With PBE, we obtain for orthorhombic Rb2Mn3Te4 [Ibam] a largest atomic moment of 4.05 μB, a magnetisation of 0.00 T and a lead of parallel spins over the best other order of -339 meV per magnetic atom.
Calculations on Zn2GaB3S8 [P-4] with r²SCAN yield a formation energy of -0.65 eV per atom.
Calculations on CaLaW4Si4C2 [P4/mmm] with r²SCAN yield a volume of 16.1 Å³ per atom.
With r²SCAN, we obtain for rhombohedral YNb4C5 [R-3m] a theoretical band gap of 0.00 eV.
With r²SCAN, we obtain for trigonal ZnCoSe2 [P3m1] a formation energy of -0.56 eV per atom.
Calculations on rhombohedral LiBeH3 [R-3] with r²SCAN yield a net magnetic moment of 0.00 μB per atom.
Calculations on devitrite (Na2Ca3Si6O16) with r²SCAN yield a volume of 13.3 Å³ per atom. In experiments on Na2Ca3Si6O16 (P-1), the volume is 12.95 Å³/atom (diffraction).
Calculations on orthorhombic ScTiCr2B6 [Amm2] (without spin polarization) with r²SCAN yield a volume of 8.8 Å³ per atom.
Calculations on CrSbS3 [Pnma] (double counting: following, kelvin: 600) with PBEsol+DMFT at 600 K, paramagnetic yield a gap of the paramagnet by DMFT of 1.2 eV, a paramagnet's largest lasting local moment along one axis by DMFT of 3.1 μB and a largest instantaneous local moment along one axis by DMFT of 3.32 μB. In the lab, CrSbS3 (Pnma) shows a band gap of 0.9 eV (resistivity against temperature).
With r²SCAN, we obtain for ThNF [R-3m] a density of 9.34 g/cm³, an energy above competing phases of -121 meV/atom and a cohesive energy of 7.00 eV/atom.
With r²SCAN, we obtain for tetragonal KMnS2 [I-4m2] a largest atomic moment of 3.71 μB, a magnetisation of 0.50 T, a size of the spin polarisation at Fermi level of 100 % and a lead of parallel spins over the best other order of 30 meV per magnetic atom.
Calculations on Pr2CoCrO6 [P21/c] with r²SCAN (remark: 4f moments left out) yield a net magnetic moment of 0.30 μB per atom.
With r²SCAN, we obtain for hexagonal V2SiC [P63/mmc] a formation energy of -0.59 eV per atom.
Calculations on trigonal caesium hexafluorohafnate [P-3m1] with PBE0 yield a formation energy of -3.60 eV per atom.
Calculations on rhombohedral KZn4As3 [R-3m] with HSE06 yield a theoretical band gap of 0.69 eV.
With r²SCAN, we obtain for monoclinic Rh2MoO6 [P2] a net magnetic moment of 0.00 μB per atom.